DFT results

We ran r2SCAN+D4 on NbS2Br2 (P-1) and found that its avg. intralayer electron eff. mass is 1.05 m_e.
We ran r2SCAN+rVV10 on orthorhombic CaCl2 (Pnnm) and found that its formation energy from the elements is -2.8 eV per atom. As measured, CaCl2 (Pnnm) has a formation enthalpy of -190 kcal/mol.
We ran vdW-DF3-opt2 on 1T-NbTe2 (P-3m1) and found that its average volume per atom is 26 A^3/atom. In experiments on NbTe2 (C2/m), the volume is 26.20 Å³/atom (diffraction).
When V2OsSi (Ama2) is calculated with PBEsol, harmonic, the softest optical mode frequency at q = 0 in GGA-PBEsol (negative if unstable) is 121 cm^-1, the GGA-PBEsol frequency of the top Gamma-point phonon excluding the LO shift is 404 cm^-1, the lowest phonon frequency at cell-doubling q-points (PBEsol, negative if imaginary) is 96 cm^-1, the largest imaginary phonon frequency from PBEsol (shown as negative, 0 if none) is 0 cm^-1, the ω_max (PBEsol phonons) is 428 cm^-1 and the average phonon frequency (PBEsol) is 253 cm^-1.
When Pb(SCN)Cl (C2/m) is calculated with r2SCAN, the average volume per atom is 22 A^3/atom. As measured, Pb(SCN)Cl (Pnma) has a volume of 20.74 Å³/atom (293 K, diffraction).
We ran HSE06 on K2ZnPb (Cmcm) and found that its calculated lowest direct bandgap is 0.80 eV.
We ran r2SCAN on Tm2O2Se (I4/mmm) and found that its formation energy from the elements is -3.4 eV per atom.
We ran PBEsol on ThPtP (P-6m2) (wavelength: 633, thickness: 10) and found that its CIE 1976 colour parameter b* is 7, its C* is 8, its flat-surface solar absorptance is 51 %, its luminous transmittance in daylight (10 nm film) is 25 %, its hyperbolic window width ΔE is 0.38 eV and its 633 nm reflectivity contrast between light polarizations is 12 points.